[SevenNet-l3i5 (machine-learned potential)] TlSrWNbO6 (space group F-43m, #216) (remark: without LO-TO splitting): ω_max(Γ) = 700 cm-1
[DFT (PBE)] rock-salt VC (remark: without LO-TO splitting): ω_max(Γ) = 542 cm-1
[PET-OMAD-S+D3(BJ) (machine-learned potential)] K2PdCl4 (space group P4/mmm, #123), +1.5% (001) biaxial strain, out-of-plane dimension fixed (remark: without LO-TO splitting): ω_max(Γ) = 333 cm-1; vs experiment: unstrained K2PdCl4 (P4/mmm): highest zone-centre phonon = 336 cm⁻¹ (vibrational spectroscopy)
[DFT (PBE)] CuGaSi (space group F-43m, #216), in the unit cell of AgGaSi (remark: without LO-TO splitting): ω_max(Γ) = 190 cm-1
[LCBOP (force field)] C, sheet, +2% uniaxial strain in its plane, at right angles to a shortest lattice vector, other dimensions held (remark: without LO-TO splitting): ω_max(Γ) = 1471 cm-1
[DFT (PBEsol)] breithauptite (NiSb), ε = +2% along [0001], all other strain components zero (remark: without LO-TO splitting): ω_max(Γ) = 239 cm-1
[PET-OMAD-S (machine-learned potential)] LiZnSb (space group P4/nmm, #129) (remark: without LO-TO splitting): ω_max(Γ) = 262 cm-1
[MACE-MPA-0 (machine-learned potential)] Nb2RuNiSi2 (space group R-3m, #166) (remark: without LO-TO splitting): ω_max(Γ) = 255 cm-1
[DFT (PBE)] cubic perovskite KMgF3 (remark: without LO-TO splitting): ω_max(Γ) = 429 cm-1; vs experiment: highest zone-centre phonon = 456.7 cm⁻¹ (single crystal, infrared reflectivity at room temperature)
[DFT (PBEsol)] Pb2ZrTiO6 (space group Amm2, #38) (remark: without LO-TO splitting): ω_max(Γ) = 788 cm-1
[SevenNet-0 (machine-learned potential)] HfZr2NbO8 (space group Cm) (remark: without LO-TO splitting): ω_max(Γ) = 625 cm-1
[PET-MAD-S 1.6 (machine-learned potential)] ordered Cd0.5Zn0.5O (space group R3m, #160), under biaxial strain of -1.5% in the (10-10) plane (remark: without LO-TO splitting): ω_max(Γ) = 556 cm-1